{"formula": "AlBi2O6Sc", "sg": "No. 146", "case": "(0001) plane strained biaxially by +1%", "xc": "AM05", "effective mass of electrons [m0]": 0.55}
{"formula": "ilmenite lithium niobate", "xc": "rSCAN", "remark": "doubtful: it includes the strain energy of another functional's geometry", "ΔE_f [eV/atom]": -2.83, "experimental value": "LiNbO3 (R3c): formation enthalpy = -1338 kJ/mol"}
{"formula": "NbS3SeW", "case": "atomically thin sheet", "xc": "r2SCAN", "theoretical E_g [eV]": 0.00}
{"formula": "Rb2S3", "sg": "Cmc21", "xc": "PET-MAD-S 1.6 (machine-learned potential)", "lowest zone-center optical phonon frequency (negative if imaginary) [1/cm]": 45.08}
{"formula": "Ta2O5 (tantalum pentoxide)", "sg": "No. 25", "xc": "r2SCAN", "theoretical direct gap E_g,dir [eV]": 3.136, "experimental value": "Ta2O5 (Amm2): band gap = 4.0 eV (powder, diffuse reflectance)"}
{"formula": "Ba3HfSn2O9", "sg": "P4/mmm", "case": "+0.5% uniaxial strain along [110]", "xc": "PBEsol", "effective mass of electrons [m0]": 0.25}
{"formula": "ordered InSb0.5As0.5", "sg": "No. 115", "case": "at 4 gigapascals", "xc": "rSCAN", "mean atomic volume [Å³ per atom]": 29.6}
{"formula": "InSbSeTe2", "sg": "No. 8", "xc": "PBEsol", "average nearest-neighbor distance at the 6-coordinate In site [Å]": 3.023}